Q: What does PBEsol give for CdZnS2 in P3m1?
A: The lowest optical phonon at the zone centre (negative if imaginary) is 52.07 cm⁻¹.

Q: What does PBEsol give for vanadium dioxide (VO$_2$) in P4$_2$/mnm (constrained to the SnO$_2$ lattice) (remark: without LO-TO splitting)?
A: The top optical phonon is 436 cm⁻¹.
Experimentally, unstrained VO2 (low-temperature phase, P21/c) has a highest zone-centre phonon of 710 cm⁻¹ (infrared-active, E perpendicular to a_m, infrared spectroscopy).

Q: What does PET-OMAD-S (machine-learned potential) give for cuprite (dicopper oxide) ((111) in-plane biaxial strain of +1.2%) (remark: without LO-TO splitting)?
A: The top optical phonon is 653 cm⁻¹.
In experiments on unstrained Cu2O (cuprite, Pn-3m), the highest zone-centre phonon is 605 cm⁻¹ (single crystal, infrared reflectance with Kramers-Kronig transformation).

Q: What does rev-vdW-DF2 give for ZrWC in P3m1?
A: The density of states within about 0.2 eV of the Fermi level is 0.549 states/eV per atom and the mean Fermi velocity is 2.161 10⁵ m/s.

Task: estimate the PBE result for Fe$_2$Pt$_3$Pd$_3$ in Cmmm (at 20 GPa).
Answer: net moment 1.05 μB per atom

Q: What does MS2 give for LiHgH$_2$ in P4/mmm (at 10 GPa)?
A: The density of states within about 0.2 eV of the Fermi level is 0.127 states/eV per atom.

Q: What does PBEsol give for anti-Ruddlesden-Popper Sr4Sb2O in I4/mmm?
A: The hole mass (harmonic mean over directions) is 0.261 m_e.

Task: estimate the GFN1-xTB (tight binding) result for In$_2$Al$_3$NP$_4$ in Cm ((010) in-plane biaxial strain of -1%).
Answer: energy relative to the unstrained cell 1.627 meV/atom and mean in-plane stress, positive in tension -1.239 GPa

Q: What does LAK give for Ta2Cr3NbC6 in Pmmm (+1.5% uniaxial strain along [010])?
A: The density of states within about 0.4 eV of the Fermi level is 0.228 states/eV per atom, the spin polarisation near the Fermi level is 28.65 % and the largest spin moment on one atom is 2.607 μB.

Q: What does GFN1-xTB (tight binding) give for B20 cobalt monosilicide in P2$_1$3?
A: The volume is 11.5 Å³ per atom.

Task: estimate the PBEsol result for CsTaS$_3$ in P6$_3$mc ((0001) in-plane biaxial strain of +1%).
Answer: energy relative to the unstrained cell 0.647 meV/atom and mean in-plane stress, positive in tension 0.377 GPa

Task: estimate the PBEsol+U+D3(BJ) result for Ag3Cu5O4 in C2.
Answer: hole mass (harmonic mean over directions) 0.542 m_e

Q: What does r2SCAN give for SnPbSeTe in R3m (remark: doubtful: it includes the strain energy of another functional's geometry)?
A: The energy of formation is -0.45 eV per atom.

Task: estimate the RPBE result for RuFe$_2$Ni in P4/mmm (+2% [001] uniaxial strain).
Answer: density of states within about 0.2 eV of the Fermi level 1.406 states/eV per atom, mean Fermi velocity 2.062 10⁵ m/s, spin polarisation near the Fermi level -15.90 % and largest spin moment on one atom 2.389 μB

Task: estimate the MACE-MPA-0 (machine-learned potential) result for Ni3O4 in Fd-3m.
Answer: volume 9.9 Å³ per atom

Q: What does optB86b-vdW give for a 2D sheet of TiSnF$_8$ (biaxial strain ε$_∥$ = +1%)?
A: The calculated smallest direct gap is 3.922 eV.